[revTPSS] zinc-blende indium monoantimonide: average volume per atom = 35.2 Å³ per atom; vs experiment: volume 34.12 Å³/atom (diffraction)
[GGA-PBE] half-Heusler NiMnSb (F-43m): average volume per atom = 17.2 Å³ per atom; vs experiment: volume 17.35 Å³/atom (diffraction)
[GGA-PBEsol] Bi3Sb (Fm-3m): average volume per atom = 29.1 Å³ per atom
[GGA-PBEsol] Mo3Sn (P63/mmc): average volume per atom = 16.4 Å³ per atom
[PET-MAD-S 1.6 (machine-learned potential)] InGa2PSb2 (P3m1): average volume per atom = 27.9 Å³ per atom
[PET-OMat-S (machine-learned potential)] copper indium oxide (CuInO2) (P3m1): average volume per atom = 14.4 Å³ per atom; vs experiment: CuInO2 (R-3m): volume 13.60 Å³/atom (diffraction)
[r²SCAN] smithsonite (ZnCO3) (R-3c): average volume per atom = 9.3 Å³ per atom; vs experiment: volume 9.39 Å³/atom (diffraction)
[MACE-MPA-0 (machine-learned potential)] ordered AlTa0.5Nb0.5O4 (P2): average volume per atom = 10.4 Å³ per atom
[SevenNet-l3i5 (machine-learned potential)] MgCuAs (P4/nmm): average volume per atom = 16.8 Å³ per atom; vs experiment: volume 16.31 Å³/atom (diffraction)
[PBE+D3(BJ)] Li3AuH4O4 (Cm): average volume per atom = 8.9 Å³ per atom
[GGA-PBE] Ga3As2Sb (Imm2): average volume per atom = 25.9 Å³ per atom
[PET-MAD-S 1.6+D3(BJ) (machine-learned potential)] calcium difluoride (CaF2) (P42/mnm): average volume per atom = 15.8 Å³ per atom; vs experiment: CaF2 (Fm-3m): volume 13.50 Å³/atom (100 K, diffraction)
[PET-OMat-S (machine-learned potential)] 3C-gallium monophosphide: average volume per atom = 20.9 Å³ per atom; vs experiment: volume 20.24 Å³/atom (diffraction)
[r²SCAN] ordered Sn0.375Si0.125Ge0.5 (R3): average volume per atom = 24.6 Å³ per atom
[BLYP] Cd3STe2 (P31m): average volume per atom = 34.8 Å³ per atom
[PET-MAD-S 1.6 (machine-learned potential)] Hf4PtCd (C2/m): average volume per atom = 20.3 Å³ per atom
[Stillinger-Weber (force field)] hawleyite (cadmium monosulfide): average volume per atom = 24.8 Å³ per atom; vs experiment: volume 24.81 Å³/atom (diffraction)
[GGA-PBEsol] ordered Na2Mg0.5Cd0.5Cl4 (P2/m): average volume per atom = 22.5 Å³ per atom
[PET-OMat-S (machine-learned potential)] ordered RhGe0.5Si0.5 (Pmn21): average volume per atom = 14.8 Å³ per atom
[vdW-DF2] MoO2Br2 (Cc): average volume per atom = 24.0 Å³ per atom
[SevenNet-l3i5 (machine-learned potential)] FeSbS (P21/c): average volume per atom = 16.7 Å³ per atom; vs experiment: volume 16.63 Å³/atom (diffraction)
[rSCAN] ordered PbZr0.5Ti0.5O3 (I4mm): average volume per atom = 13.5 Å³ per atom
[MACE-MPA-0 (machine-learned potential)] GaAlAs2 (Pmc21): average volume per atom = 23.6 Å³ per atom
[GGA-PBEsol] ordered SrHf0.5Zr0.5O3 (R3m): average volume per atom = 14.0 Å³ per atom